We ran GGA-PBEsol on CdSn3P8 (R-3) and found that its bulk elastic modulus is 74 GPa. When HfRhGe (Pnma) is calculated with r²SCAN, the root mean square Fermi velocity is 3.01 10⁵ m/s. We ran phonons alone in r²SCAN, at 300 K on Heusler SnPd₂Y and found that its electron mean free path at room temperature is 2.3 nm. When K₂NbO₄H (Cm, #8) is calculated with r²SCAN, the ion-clamped dielectric constant (r²SCAN) is 3.63. When HgGa3 (R-3m) is calculated with r²SCAN+rVV10, the net magnetic moment μ is 0.00 μ_B/atom. When SiO2 (I-42d) is calculated with r²SCAN+rVV10 (remark: without LO-TO splitting), the ω_max(Γ) is 1115 cm^-1. In the lab, SiO2 (rutile (stishovite), P42/mnm) shows a highest zone-centre phonon of 967 cm⁻¹ (Raman scattering). We ran r²SCAN+rVV10 on ZrCs₂Te₂S (Cmc2₁, #36) and found that its crystal density is 4.43 g/cc, its energy relative to the most stable decomposition products is 42 meV per atom and its cohesion energy is 4.00 eV atom⁻¹. We ran r²SCAN on Rh₂Mg₄Sr₃Na (Pm, #6) and found that its crystal density is 3.31 g/cc, its energy relative to the most stable decomposition products is 28 meV per atom, its cohesion energy is 2.65 eV atom⁻¹ and its N(EF) is 0.57 per eV per atom. We ran r²SCAN+D4 on Hg₃SiO₂F₆ (P3̄m1, #164) and found that its formation energy per atom is -2.01 eV atom⁻¹. When Ge₂SiC₃ (Cmc2₁, #36) is calculated with r²SCAN, the maximum eigenvalue of the hole effective-mass tensor is 1.23 m_e, the hole density-of-states effective mass is 1.24 m_e, the energy separation between the highest and second-highest valence bands at the VBM k-point is 0.01 eV and the minimum splitting between the top two valence bands near the VBM is 0.01 eV. We ran r²SCAN on HgSc₃O (Pm3̄m, #221) and found that its crystal density is 6.87 g/cc, its energy relative to the most stable decomposition products is -81 meV per atom, its cohesion energy is 4.71 eV atom⁻¹ and its N(EF) is 0.44 per eV per atom. We ran r²SCAN on antiperovskite Ca3SnO (Pm-3m) and found that its net magnetic moment μ is 0.00 μ_B/atom. When Ru₂TbP₂ (I4/mmm, #139) is calculated with r²SCAN, the formation energy per atom is -1.14 eV atom⁻¹. We ran r²SCAN+rVV10 on AcN (Fm3̄m, #225) and found that its crystal density is 9.54 g/cc, its energy relative to the most stable decomposition products is -165 meV per atom and its cohesion energy is 5.67 eV atom⁻¹. When Hg₂GeTe₄ (I4̄, #82) is calculated with HSE06 with spin-orbit coupling, the Rashba spin-orbit coupling parameter at the top of the valence band in HSE06 is 0.46 eV Å, the overall uniaxial spin fraction at the conduction band minimum in HSE06 is 50 %, the offset of the smallest direct gap above the band gap from the HSE06 hybrid functional with spin-orbit interaction is 0.00 eV and the valley splitting energy at the top of the valence band with the HSE06 hybrid functional is 0.000 meV. We ran r²SCAN on ferroelectric NaNO₂ and found that its cell volume per atom is 12.9 Å^3/atom. When it is measured, the volume is 13.92 Å³/atom (diffraction).